[r2SCAN] Cu6GeSi2S9 (Imm2): mean atomic volume = 17.7 Å3/atom
[r2SCAN] Sn6InBiTe8 (R3m): mean atomic volume = 33.1 Å3/atom
[r2SCAN] SnNbTa2C2 (P63/mmc): mean atomic volume = 14.1 Å3/atom
[r2SCAN] Ga2Hf2N (P63/mmc): mean atomic volume = 16.6 Å3/atom
[HSEsol] Ta8Cs8Si8PoS39 (P1): mean atomic volume = 26.0 Å3/atom
[r2SCAN] Cu6AgO8 (Pmn21): mean atomic volume = 11.8 Å3/atom
[r2SCAN] Ta6HfCu3O19 (P63/m): mean atomic volume = 11.9 Å3/atom
[r2SCAN] In2Pr5As4 (I4/mmm): mean atomic volume = 28.2 Å3/atom
[r2SCAN] Al2BeSi34C36 (Cm), without spin polarization: mean atomic volume = 10.3 Å3/atom
[r2SCAN] In3Hf6C4 (P-6m2): mean atomic volume = 16.7 Å3/atom
[r2SCAN] Lu2C3N6 (P6322): mean atomic volume = 15.1 Å3/atom [experiment: Lu2C3N6 (R32): volume = 15.16 Å³/atom (293 K, diffraction)]
[r2SCAN] PtCaSiO5 (P-1): mean atomic volume = 11.6 Å3/atom
[r2SCAN] Mo3ZrN6 (P63/mcm): mean atomic volume = 10.4 Å3/atom
[r2SCAN] Mg5Sb4O15 (P1): mean atomic volume = 10.9 Å3/atom
[r2SCAN] Ir4LaCsGe4 (P4/nmm): mean atomic volume = 22.0 Å3/atom
[r2SCAN] Re2AuPdN4 (Pmm2): mean atomic volume = 11.4 Å3/atom
[r2SCAN] TaIrSn (P42/mmc): mean atomic volume = 19.9 Å3/atom
[r2SCAN+rVV10] Nb2WMo2O14 (C2/c): mean atomic volume = 14.2 Å3/atom
[r2SCAN+rVV10] Ga2Cr7Te16 (R-3m): mean atomic volume = 27.2 Å3/atom
[r2SCAN] NbTaZrLiC2S2 (P63mc): mean atomic volume = 13.8 Å3/atom
[r2SCAN+rVV10] HfCs2SBr4 (P4/mmm): mean atomic volume = 36.5 Å3/atom
[r2SCAN] Al13Ni3Ta8 (R-3m): mean atomic volume = 14.8 Å3/atom
[r2SCAN+rVV10] InAlN2 (P3m1): mean atomic volume = 12.8 Å3/atom
[r2SCAN+D4] NbOCl2 (C2): mean atomic volume = 20.6 Å3/atom